Calculated properties

compound, symmetry, system, method, remark, cell volume per atom [Å³/atom], measured
cubic BaFeO3, "Pm-3m, no. 221", +2.4% isotropic strain within the (111) plane, r2SCAN, -, 12.7, "unstrained BaFeO3 (R3m): volume = 13.08 Å³/atom (293 K, diffraction)"
TaIr, "I41/amd, no. 141", -, HISS, -, 15.7, TaIr (Pmma): volume = 15.47 Å³/atom (diffraction)
CaZn2Si, "R-3m, no. 166", -, HSE06, -, 20.7, -
Ti2SiC, "P4/mmm, no. 123", -, HSE06, -, 13.1, -
Cd2SrBr6, "P-62m, no. 189", -, r2SCAN, -, 28.0, -
Ca4S3Se, "P4/mmm, no. 123", under an applied pressure of 0.5 GPa, r²SCAN+D4, -, 23.5, -
KNaAl2Si2, "P4mm, no. 99", -, PBEsol, -, 22.8, -
LuAg2, "I4/mmm, no. 139", -, optB88-vdW, -, 20.6, -
Ti2Ru3Al, "P4/mmm, no. 123", -, MS2, -, 13.9, -
Ba2CoPdN, "P4/mmm, no. 123", -, r2SCAN, -, 22.9, -
Cu2GeS2Te, "Imm2, no. 44", uniaxial strain ε = -2% along [010], r2SCAN, -, 20.7, -
Zr2TiNi, "P4mm, no. 99", -, mBEEF, -, 17.9, -
InZn2, C2/m, -, LDA, -, 17.3, -
BeZnSe2, "R3m, no. 160", -, PBEsol, doubtful: it relaxed to a cell whose proportions differ from the given one's by over 8%, 19.6, -
B4CO4, "I-4, no. 82", under an applied pressure of 10 GPa, r2SCAN, -, 6.5, -
2H-NbSe2, -, +3% isotropic strain within the (0001) plane, HSE06+D3(BJ), -, 21.5, unstrained NbSe2 (P63/mmc): volume = 21.44 Å³/atom (diffraction)
ScPdZnSn, "F-43m, no. 216", -, PET-MAD-S 1.6 (machine-learned potential), -, 17.6, -
LaPtAs, "I41md, no. 109", -, r²SCAN+rVV10, -, 22.5, -
Rh3AuZn2, "P4/mmm, no. 123", -, r2SCAN, -, 14.1, -
KGeO6I, "P312, no. 149", -, PBEsol, -, 14.8, -
VMoGe4, "C2/m, no. 12", -, PBEsol, -, 14.6, -
IrRh2Zn, "Cmmm, no. 65", -, HSE12, -, 13.6, -
Ni7Hg, "Fm-3m, no. 225", -, HSE06, -, 12.3, -
Hf2Zr3In, "P4/mmm, no. 123", -, MS-B86bl, -, 22.5, -
CsLiHfBr4Cl2, "C2, no. 5", -, PBEsol, -, 34.6, -
Ag2SbAlSe4, "I-4, no. 82", -, BEEF-vdW, -, 29.2, -
MnNi2AuN, "P4/mmm, no. 123", -, MACE-MPA-0 (machine-learned potential), -, 11.8, -
AlBiO3, "C2/m, no. 12", +2% isotropic strain within the (001) plane, HSE06, -, 12.5, -
V6CN5, "Amm2, no. 38", -, r²SCAN+SOC, -, 9.3, -
TaNb3P4, "Cm, no. 8", -, r²SCAN+rVV10, -, 15.8, -
TiIrAg2, "P4/mmm, no. 123", -, rMS-RPBEl, -, 15.8, -
La2Ag2O5, "C2/m, no. 12", under an applied pressure of 4 GPa, HSE12s, -, 14.5, -